Calculations on L10 MnRh in P4/mmm with LDA yield a ΔE_f of 0.10 eV atom⁻¹.
Calculations on Ta2GeP in Pc with r2SCAN+SOC yield a ΔE_f of -0.51 eV atom⁻¹.
Calculations on L1₂-ordered Pd3Ag (-1.5% isotropic strain within the (001) plane) with MACE-MPA-0 (machine-learned potential) (remark: without LO-TO splitting) yield a maximum zone-center phonon frequency (no LO-TO splitting) of 187 1/cm.
Calculations on CaBeZn2O4 in I-42m with WC yield a calculated bandgap of 2.14 eV.
With HSE06, we obtain for AgCuIn2Bi2 in F222 (remark: doubtful: it relaxed to a cell whose proportions differ from the given one's by over 8%) a bulk modulus B_0 of 57 GPa.
Calculations on MoSSe in Cm (+1.5% isotropic strain within the (100) plane) with GW (G0W0@r2SCAN) yield a calculated bandgap of 1.17 eV. Measurements on MoSSe (P3m1) find an optical gap of 1.68 eV (film, 1 layer, photoluminescence).
With PBEsol, we obtain for Pb4CdS3Se2 in I4mm a V/N of 25.7 Å3/atom.
Calculations on Ga2PAs in P3m1 (-1% isotropic strain within the (0001) plane) with PBEsol yield an E(ε) − E(0) of 2.861 meV atom⁻¹ and a mean in-plane stress σ_∥ (positive = tensile) of -1.901 GPa.
With HSE06, we obtain for TiPdCuGa in F-43m a ΔE_f of -0.56 eV atom⁻¹.
Calculations on CsPSSe2 in Immm with MS1 yield a harmonic mean of the directional hole effective masses of 1.221 mₑ.
Calculations on Ta2V4CN2 in C2 with HSE12s yield a mean density of states in a window of roughly ±0.2 eV centred on E_F of 0.326 states/eV per atom.
Calculations on InGa5Sb6 in R3 (-2% biaxial strain in the (0001) plane) with LDA yield an E(ε) − E(0) of 9.481 meV atom⁻¹ and a mean in-plane stress σ_∥ (positive = tensile) of -2.707 GPa.
Calculations on Rb2HgSe in Fm-3m with vdW-DF2 (remark: without LO-TO splitting) yield a maximum zone-center phonon frequency (no LO-TO splitting) of 86 1/cm.
Calculations on Fr2PdH6 in Fm-3m (at 3 GPa) with r2SCAN+SOC yield a V/N of 18.2 Å3/atom.
With HSEsol+SOC, we obtain for SrIn4Bi2 in C2/m (using the BaIn4Bi2 cell parameters) a mean density of states in a window of roughly ±0.2 eV centred on E_F of 0.475 states/eV per atom.
Calculations on Ni2CuAl3 in P-3m1 with SCAN (remark: doubtful: it includes the strain energy of another functional's geometry) yield a ΔE_f of -0.65 eV atom⁻¹.